Simulation summary

Formula	Space group	System	Functional	Theoretical bandgap energy [eV]	measured
ordered SnS1.5Se0.5	Cm	-0.75% equibiaxial strain in (100)	HSE06@PBE	1.7	-
TaNbN	P3m1	+0.5% uniaxial strain along [0001]	GGA-PBEsol	0.0	-
zinc-blende CdTe	F-43m	+3% biaxial strain in the (111) plane	HSE	1.1	unstrained CdTe (zincblende, F-43m): band gap = 1.4 eV
ClH2Na2Sb	Pm	-	GW (G₀W₀@PBE)	1.6	-
As2BiSbSe3Te3	-	2D sheet	r²SCAN	0.8	-
O9Pb3Ti2Zr	Pm	under biaxial strain of +3% in the (010) plane, other dimensions fixed	LDA	2.0	-
beta-Ge3N4	P63/m	-	PBE+D3	1.9	-
double perovskite GaO6Sr2Ta	Fm-3m	+1% equibiaxial strain in (110)	HSE06@PBE	5.8	-
Ga2La	P6/mmm	+0.5% equibiaxial strain in (0001)	revPBE+D3(BJ)	0.0	unstrained Ga2La (P6/mmm): band gap = 0 eV (a metal, no gap)
ordered Mg0.75Cd0.25O	Pm-3m	+1% equibiaxial strain in (110)	WC	1.0	-
MgI2	-	sheet	HSE	4.6	-
1T-Se2Ti	-	under biaxial strain of -2.4% in the (0001) plane, other dimensions fixed	PBE+D3(BJ)	0.0	unstrained Se2Ti (1T, normal state (1x1x1), P-3m1): band gap = 0.08 eV (300 K, ARPES)